LaYIn2O6 (P4/mmm, #123) / r2SCAN / theoretical density 6.598 g/cm3 / average nearest-neighbor distance ⟨dNN⟩ 2.221 angstrom / a 4.115 angstrom / c-axis length 8.227 angstrom / ⟨d⟩ from the In site to its 6 NNs 2.057 angstrom
InB3N4 (Amm2, #38) / rVV10 / theoretical density 3.589 g/cm3 / average nearest-neighbor distance ⟨dNN⟩ 1.547 angstrom / a 2.689 angstrom / cell length b 13.43 angstrom / c-axis length 10.41 angstrom / ⟨d⟩ from the In site to its 3 NNs 1.903 angstrom
WReO6 (P4/mmm) / PBEsol / theoretical density 7.123 g/cm3 / average nearest-neighbor distance ⟨dNN⟩ 1.884 angstrom / a 5.357 angstrom / ⟨d⟩ from the Re site to its 5 NNs 1.881 angstrom
lithium tantalate (P4/mbm, #127) / PBE / theoretical density 6.742 g/cm3 / average nearest-neighbor distance ⟨dNN⟩ 2.068 angstrom / a 5.427 angstrom / c-axis length 3.945 angstrom / smallest separation between any tantalum atom and another atom 1.972 angstrom [expt.: LiTaO3 (R3c): density 7450 kg/m³, or 7.45 g/cm³ (single crystal, trigonal 3m)]
Ru2FeTa (Fm-3m, #225) / PBEsol / theoretical density 12.82 g/cm3 / average nearest-neighbor distance ⟨dNN⟩ 2.643 angstrom / a 6.104 angstrom / ⟨d⟩ from the Ta site to its 8 NNs 2.643 angstrom
Sr2SeSO2 (Cc, #9) / PBEsol (remark: doubtful: the cells may differ in a second way, such as a distortion that only some of them made, so their differences needn't come from the stated change) / theoretical density 4.213 g/cm3 / average nearest-neighbor distance ⟨dNN⟩ 2.016 angstrom
CaLi5 (P6/mmm) / PBE / theoretical density 0.850 g/cm3 / average nearest-neighbor distance ⟨dNN⟩ 3.007 angstrom / a 5.994 angstrom / c-axis length 4.695 angstrom / d_avg (Li site to first-shell neighbours) 2.943 angstrom
YbPbS2 (R-3m, #166) / PBEsol / theoretical density 7.798 g/cm3 / average nearest-neighbor distance ⟨dNN⟩ 2.832 angstrom / a 4.040 angstrom / c-axis length 20.08 angstrom / ⟨d⟩ from the S site to its 6 NNs 2.873 angstrom
Li2C3 (C2/m) / PBE / theoretical density 1.727 g/cm3 / average nearest-neighbor distance ⟨dNN⟩ 1.717 angstrom / a 5.470 angstrom / cell length b 12.80 angstrom / c-axis length 3.428 angstrom / lattice angle β of the conventional cell 126.9 degrees
Hg6S2Se3Te (P3m1, #156) / r2SCAN / theoretical density 7.671 g/cm3 / average nearest-neighbor distance ⟨dNN⟩ 2.640 angstrom / a 4.362 angstrom / c-axis length 21.44 angstrom / ⟨d⟩ from the Hg site to its 4 NNs 2.677 angstrom
zincblende Sn0.5Ge0.5 / LDA / theoretical density 5.718 g/cm3 / average nearest-neighbor distance ⟨dNN⟩ 2.623 angstrom / a 6.057 angstrom / smallest separation between any tin atom and another atom 2.623 angstrom
Fe3Au (Pm-3m, #221) / PBEsol / theoretical density 11.87 g/cm3 / average nearest-neighbor distance ⟨dNN⟩ 2.622 angstrom / a 3.708 angstrom / ⟨d⟩ from the Fe site to its 12 NNs 2.622 angstrom
ordered Bi2S1.5Te1.5 (Immm, #71) / LDA / theoretical density 7.965 g/cm3 / average nearest-neighbor distance ⟨dNN⟩ 2.895 angstrom / a 4.051 angstrom / cell length b 6.096 angstrom / c-axis length 22.20 angstrom / ⟨d⟩ from the Bi site to its 6 NNs 3.036 angstrom
PbSnO3 (R32) / PBEsol / theoretical density 8.356 g/cm3 / average nearest-neighbor distance ⟨dNN⟩ 2.160 angstrom / a 5.889 angstrom / c-axis length 14.84 angstrom / ⟨d⟩ from the Pb site to its 6 NNs 2.562 angstrom [expt.: PbSnO3 (phase not stated): density 8.1 g/cm³]
CaZn5 (P6/mmm, #191) / PBE / theoretical density 5.682 g/cm3 / average nearest-neighbor distance ⟨dNN⟩ 2.713 angstrom / a 5.406 angstrom / c-axis length 4.237 angstrom / ⟨d⟩ from the Ca site to its 18 NNs 3.330 angstrom [expt.: a = 5.42 Å (hP6)]
SrZn2P2 (P-3m1) / r2SCAN / theoretical density 4.539 g/cm3 / average nearest-neighbor distance ⟨dNN⟩ 2.572 angstrom / a 4.081 angstrom / c-axis length 7.110 angstrom / ⟨d⟩ from the P site to its 4 NNs 2.466 angstrom [expt.: a = 4.1 Å (powder, Guinier X-ray diffraction)]